First-principles data

* La₂MnIr₃ (R3̄m), substitutional Ag on the Ir site, 1 of 12 replaced: DFT-HSE06 D(E) averaged from about 0.4 eV below to about 0.4 eV above EF 0.495 states/eV per atom, electron spin polarization in an energy window around EF 0.70 %, total magnetization of the cell 16.62 μ_B, highest spin magnetic moment among all atomic sites 4.195 μ_B
* V₂Mo₁₃ (110) surface (P1̄), d_slab = 8.3 Å: DFT-r2SCAN mean nearest-neighbour distance 2.550 Å, height difference between the highest and lowest nuclei in the film 7.665 Å, smallest interatomic separation 2.437 Å
* ScAu4Zn3 (P4/mmm): DFT-HSE06 D(E) averaged from about 0.4 eV below to about 0.4 eV above EF 0.296 states/eV per atom
* Fr₂ZnF₅ (P4/mmm): DFT-r2SCAN a-axis lattice constant 6.571 Å, lattice parameter c 4.176 Å
* FeCo2Pt5Ni2 (P4/mmm), (110) surface, 5.7 Å film: DFT-PBEsol specific surface energy 2.5 J m-2
* rhombohedral bismuth(III) telluride (R3̄m): DFT (LDA) conduction-band effective mass 0.09 m0; vs measured: electron mass = 0.58 m_e (tetradymite, density-of-states)
* Ca₂Au₆Sb, (101̄0) surface slab, ca. 11 Å thick, in the ordered crystal's own setting, outermost Au sites occupied by Pt: rMS-RPBEl calculated E_gap 0.0 eV
* CoSb2-type iridium dinitride (010) surface, d_slab = 4.9 Å: DFT-PBEsol specific surface energy 1.1 J m-2
* MgScZr2 (Pmm2), (110) surface, 10.3 Å film: DFT (LDA) (remark: doubtful: it includes the strain energy of another functional's geometry) specific surface energy 1.5 J m-2
* In₃Ga₂AlN₆ (R3), substitutional Cd on the Ga site (site 1 of 2), 1 of 4 replaced: PBEsol+D3(BJ) (remark: doubtful: it includes the strain energy of another functional's geometry) substitution energy 3.0 eV
* ScCu₂O₄ (C2/c), substitutional La on the Sc site, 1 of 4 replaced: r2SCAN+D3(BJ)-ATM (remark: doubtful: it includes the strain energy of another functional's geometry) substitution energy 0.0 eV
* RuCo₂Ni₃Al₆ (Pmm2), substitutional Cu on the Ni site (next to 8 Al, 5 Ni and 1 Ru), 1 of 6 replaced: DFT-PBEsol D(E) averaged from about 0.4 eV below to about 0.4 eV above EF 0.450 states/eV per atom, electron spin polarization in an energy window around EF 1.52 %, total magnetization of the cell 1.316 μ_B, highest spin magnetic moment among all atomic sites 0.397 μ_B
* SrGeF6 (R-3m), (11-20) surface, 3.6 Å film: DFT-HSE06 E_vac − E_CBM 2.3 eV
* Hg2Zn6S6TeSe (Pm): Stillinger-Weber (force field) atomic volume 22 Å^3/atom
* VRu₃ (P6₃/mmc): DFT-r2SCAN atomic volume 13 Å^3/atom
* WMo₄S₄Se₆ (Cm), nanosheet, 1L nanosheet: DFT-r2SCAN conduction-band effective mass 0.46 m0
* Ba₃SrMg₄Ag₄ (Amm2): PET-OMat-S (machine-learned potential) Hill shear modulus 7.58 GPa, Young's modulus (Voigt–Reuss–Hill average) 20.47 GPa, maximum zone-centre vibrational frequency of the computational cell 235.8 cm⁻¹, mixing energy relative to BaMgAg and SrMgAg in the I4/mmm structure 0.825 meV/atom, Poisson's ratio (Voigt–Reuss–Hill average) 0.351, longitudinal sound speed in the polycrystalline material 2.676 km s⁻¹
* Mn₃Pt (311) surface (Pm3̄m), d_slab = 6.5 Å: HSEsol calculated E_gap 0.0 eV; vs measured: bulk Mn3Pt (cubic L1_2, Pm-3m): band gap = 0 eV (metallic, no gap)
* Y₂AsSb (112̄0) surface (P6₃/mmc), d_slab = 10.4 Å: DFT-PBEsol D(E) averaged from about 0.2 eV below to about 0.2 eV above EF 0.358 states/eV per atom
* FeRh₄ZnSnPb (I4̄m2): PBEsol+DMFT highest long-lived on-site d-electron moment in the paramagnetic (PM) phase 2.878 μ_B, largest instantaneous d-shell moment m_inst 3.001 μ_B
* HfZrAg (P4/nmm), neutral Zr vacancy, 24-atom supercell: MS1 D(E) averaged from about 0.4 eV below to about 0.4 eV above EF 0.941 states/eV per atom
* BaIrNiSi₂ (I4̄m2): DFT-PBEsol lowest zone-center optical phonon frequency (negative if imaginary) 98.26 cm⁻¹
* Zr₃Ni₄Si₂ (P31m), neutral Zr vacancy, 27-atom supercell: BEEF-vdW D(E) averaged from about 0.4 eV below to about 0.4 eV above EF 0.790 states/eV per atom
* CaLa₂O₄ (Fd3̄m), substitutional Cl on the O site, 1 of 16 replaced: DFT-PBEsol total magnetization of the cell 1 μ_B, highest spin magnetic moment among all atomic sites 0.090 μ_B